ZrCu4Sn (F-43m, no. 216) by MACE-MPA-0 (machine-learned potential) (remark: doubtful: the cell is unstable against strain in DFT) => bulk modulus K 99 GPa
Cs2RbAgF4 (Immm, no. 71) by DFT-PBEsol => εs 9.3
FeCo3Ni2 (P2/m) by DFT-PBEsol => formation energy per atom 0.01 eV atom⁻¹
ordered ZnSnAs1.5Sb0.5 (C2, no. 5) by HISS => calculated direct gap Eg,dir 0.858 eV
PbHg2MgTe4 (I-4, no. 82) by DFT (LDA) (remark: doubtful) => me* 0.38 m₀
GaAl2BN4 (I-4) by hybrid DFT (HSE06) => calculated direct gap Eg,dir 4.364 eV
ZnTlF6 (P-1, no. 2) by rVV10 (remark: doubtful: it relaxed to a cell whose proportions differ from the given one's by over 8%) => bulk modulus K 28 GPa
LiSrP (P-6m2, no. 187), +2.4% (11-20) biaxial strain by sX-LDA => calculated E_gap 0.92 eV
K2InF5 (P4/mmm, no. 123) by DFT-PBEsol => lowest Γ-point phonon frequency excluding acoustic modes (imaginary reported as negative) -74.78 cm⁻¹, mean electronic dielectric constant ε∞ 1.948, direction-averaged n(0) 1.396, optical anisotropy Δn (ne − no) 0.033
GaAl4N2P3 (I-4m2, no. 119), -1.6% (001) biaxial strain by hybrid DFT (HSE06) => calculated direct gap Eg,dir 0.410 eV, strain energy per atom 4.497 meV atom⁻¹, ⟨σ∥⟩ (tension positive) -2.978 GPa
ordered Y3Al0.5Ga0.5Se2 (C2/m, no. 12), +1.5% (001) biaxial strain by DFT (LDA) => N(E) within ~0.4 eV of EF 0.303 states/eV per atom, strain energy per atom 3.760 meV atom⁻¹, ⟨σ∥⟩ (tension positive) 1.680 GPa
SrTiO3 (R3c) by MACE-MPA-0 (machine-learned potential) => formation energy per atom -3.30 eV atom⁻¹; vs experiment: SrTiO3 (Pm-3m): formation enthalpy = -1671 kJ/mol (298 K, Kubaschewski's thermochemical tables)
ordered HgS0.25Se0.5Te0.25 (Pmm2, no. 25) by MACE-MPA-0 (machine-learned potential) => lowest Γ-point phonon frequency excluding acoustic modes (imaginary reported as negative) 19.27 cm⁻¹
ordered Mg0.5Cd0.5Te (P-4m2, no. 115) by DFT-PBEsol (remark: without LO-TO splitting) => top zone-centre optical mode 276 cm⁻¹
YLuSbTe (C2/m, no. 12) by PET-OMAD-S (machine-learned potential) => bulk modulus K 57 GPa
ordered GaAs0.2Sb0.8 (I-4m2, no. 119) by DFT-PBEsol => elastic stiffness c44 40.38 GPa, Poisson's ratio νH in the Hill approximation 0.253, Vickers hardness HV from an empirical formula 4.834 GPa, speed of sound (longitudinal, polycrystalline) 4.181 km/s, aggregate shear-wave velocity VS 2.405 km/s, Debye temperature from elastic constants 264.0 K
MgLaAg2 (R-3m, no. 166) by mBEEF => N(E) within ~0.2 eV of EF 0.764 states/eV per atom, avg. Fermi velocity vF 4.755 10⁵ m/s
CdO (P3m1, no. 156) by DFT-PBEsol => lowest Γ-point phonon frequency excluding acoustic modes (imaginary reported as negative) 27.33 cm⁻¹
SrNiAgGa (R3m, no. 160) by MACE-MPA-0 (machine-learned potential) => VRH shear modulus G 21.63 GPa, Hill Young's modulus EH 56.50 GPa, elastic stiffness c11 95.50 GPa, elastic stiffness c12 42.72 GPa, elastic stiffness c13 26.90 GPa, elastic stiffness c33 65.93 GPa
Ga2CO (P-4m2), on the lattice of Al2CO by TASK => calculated direct gap Eg,dir 2.081 eV
Zr5CN4 (P-6m2, no. 187) by MACE-MPA-0 (machine-learned potential) => lowest Γ-point phonon frequency excluding acoustic modes (imaginary reported as negative) 52.91 cm⁻¹
Mg2CdSc6In3 (C2/m, no. 12), -1.2% (100) biaxial strain by DFT (r2SCAN) => longest center-to-vertex distance in the Cd coordination polyhedron 3.267 Å, out-of-plane strain ε⊥ for the (100) orientation 0.893 %
CuAgCdSnSTe3 (P1) by HSE12s => me* 0.10 m₀
ordered ZrNbSn0.75Ge0.25 (Amm2, no. 38) by rVV10 => N(E) within ~0.4 eV of EF 0.603 states/eV per atom
Ni3Ag2Bi (P-6m2), on the lattice of Ni3In2Bi by DFT-PBEsol => N(E) within ~0.2 eV of EF 0.811 states/eV per atom
Cs4Na4PoTe3 (I4mm, no. 107) by PET-MAD-S 1.6 (machine-learned potential) => aggregate shear-wave velocity VS 1.361 km/s, Debye temperature from elastic constants 131.4 K
ZrVBi (I4/mmm, no. 139) by DFT-PBEsol => N(E) within ~0.2 eV of EF 0.770 states/eV per atom, electron spin polarization in an energy window around EF -11.52 %, VRH shear modulus G 29.98 GPa, Hill Young's modulus EH 80.46 GPa, elastic stiffness c11 119.3 GPa, elastic stiffness c12 45.00 GPa
AlB2N3 (P-4m2), +1.5% biaxial strain in the (001) plane, other dimensions held by PBEsol+D3(BJ) => calculated E_gap 2.25 eV
Ca3AuAl3Si2 (P-62m) by HSEsol+SOC => calculated E_gap 0.00 eV
Sc2BAlN4 (P3m1, no. 156) by hybrid DFT (HSE06) => calculated direct gap Eg,dir 3.756 eV
PtAg3 (Pm-3m) by DFT-PBEsol => cell volume per atom 16.1 Å³/atom
ordered CaIn1.5Ga0.5Te4 (Pm, no. 6) by BLYP => calculated direct gap Eg,dir 0.921 eV